Simulation summary

ZrTa2Nb2N5 (R3m) | GGA-PBE | density 10.67 g/cm³ | mean distance to the nearest neighbour 2.207 Å
Mg2Zn3O5 (Imm2), -0.5% biaxial strain in the (001) plane | rigid-ion Morse (force field) | energy relative to the unstrained cell 0.133 meV/atom | mean in-plane stress, positive in tension -0.367 GPa
AlB3N4 (#44) | PBE+D3(BJ) | volume 10.3 Å³ per atom
Ho2CoPtO6 (P21/c) | PBE+U | energy of formation -2.61 eV per atom
Li2CdPb (#216) | PBE+D3(BJ) | energy of formation -0.26 eV per atom
PtNi3Ge4 (#146) | PET-OMat-S (machine-learned potential) | volume 14.1 Å³ per atom
GaBNAs (P3m1) | r²SCAN+rVV10 | volume 14.1 Å³ per atom
CdCl2 (R-3m), +0.75% biaxial strain in the (0001) plane | PET-OMat-S+D3(BJ) (machine-learned potential) | energy relative to the unstrained cell 0.568 meV/atom | mean in-plane stress, positive in tension 0.476 GPa
Li6HgO4 (#137) | LDA+U | hole mass (harmonic mean over directions) 1.978 m_e
ScGaGeSiO7 (#1), -3% biaxial strain in the (001) plane, other dimensions held | r²SCAN | mean electron mass 0.52 electron masses
ordered Sn0.5Ge1.5SiN4 (#44), +1% biaxial strain in the (001) plane | PET-OMat-S (machine-learned potential) | energy relative to the unstrained cell 2.340 meV/atom | mean in-plane stress, positive in tension 3.590 GPa
ordered Hf0.25Ti0.75O2 (#8), +2.4% biaxial strain in the (001) plane | GGA-PBE | calculated band gap 1.93 eV
LaAuIn (#189) | GGA-PBEsol | density of states within about 0.2 eV of the Fermi level 0.500 states/eV per atom
Ta2S5 (#65) | MACE-MPA-0 (machine-learned potential) | volume 24.8 Å³ per atom
TiSiO4 (#65), on the lattice of SnSiO4 | r²SCAN | calculated smallest direct gap 1.448 eV
CuS (#131), +1.5% uniaxial strain along [110] | r²SCAN+D4 | volume 17.6 Å³ per atom [measured: unstrained CuS (P63/mmc): volume = 16.82 Å³/atom (55 K, diffraction)]
Pt5Pd2NiSi8 (#6) | GGA-PBE | lattice constant a 5.994 Å | lattice constant b 3.570 Å | lattice constant c 11.16 Å | density 10.23 g/cm³ | mean distance to the nearest neighbour 2.418 Å | β of the conventional cell 90.02 °
CsCl-type LaHg (Pm-3m) | PET-OMAD-S (machine-learned potential) | volume 28.2 Å³ per atom [measured: volume = 28.85 Å³/atom (diffraction)]
rock-salt SrSe (#225), +3% biaxial strain in the (001) plane | LDA | volume 30.4 Å³ per atom [measured: unstrained SrSe (Fm-3m): volume = 30.23 Å³/atom (diffraction)]
WNb2 (#164), +1% biaxial strain in the (0001) plane | LDA | lowest optical phonon at the zone centre (negative if imaginary) 144.3 cm⁻¹
ordered GaSb0.5As0.5 (#115) | GGA-PBE | energy of formation -0.23 eV per atom
ZrNI (R-3m), -0.5% biaxial strain in the (0001) plane | r²SCAN+rVV10 | hole mass (harmonic mean over directions) 0.635 m_e | energy relative to the unstrained cell 0.809 meV/atom | mean in-plane stress, positive in tension -1.115 GPa
ordered Mg0.25Cd0.125Zn0.625O (#160) | SevenNet-0 (machine-learned potential) | lowest optical phonon at the zone centre (negative if imaginary) 31.71 cm⁻¹
Sc2Ni4Al3C3 (#63) | GGA-PBE | lattice constant a 9.182 Å | lattice constant b 5.337 Å | lattice constant c 11.91 Å
ordered In0.5Ga1.5O3 (#8), -3% uniaxial strain along [100], other dimensions held | PET-OMat-S+D3(BJ) (machine-learned potential) | energy relative to the unstrained cell 6.672 meV/atom | uniaxial stress, positive in tension -6.173 GPa
CdSnO3 (#12), -3% biaxial strain in the (001) plane | HSE06@PBE | calculated band gap 2.06 eV [measured: unstrained CdSnO3 (Pnma): band gap = 3.0 eV (powder)]
ordered W0.4Mo0.6 (#166), at 2.5 GPa | AM05 | density of states within about 0.2 eV of the Fermi level 0.773 states/eV per atom
MnFe7N2 (#123) | RPBE | net moment 2.11 μB per atom
Ta3Mo2CrN6 (#156) | MACE-MPA-0 (machine-learned potential) | bulk modulus 367 GPa
ordered Hf0.2Ti0.8N (#87), +3% uniaxial strain along [001], other dimensions held | r²SCAN | density of states within about 0.2 eV of the Fermi level 0.430 states/eV per atom | energy relative to the unstrained cell 14.79 meV/atom | uniaxial stress, positive in tension 15.53 GPa
WSeTe, sheet | GGA-PBEsol (remark: doubtful) | ionization potential 4.67 eV
trigonal Se (#152), +2% uniaxial strain along [11-20] | PBE+D3+SOC (remark: doubtful: it relaxed to a cell whose proportions differ from the given one's by over 8%) | hole mass (harmonic mean over directions) 0.184 m_e | energy relative to the unstrained cell 0.802 meV/atom | uniaxial stress, positive in tension 0.490 GPa [measured: unstrained Se (trigonal, P3121): hole mass = 1.4 m_e (density-of-states)]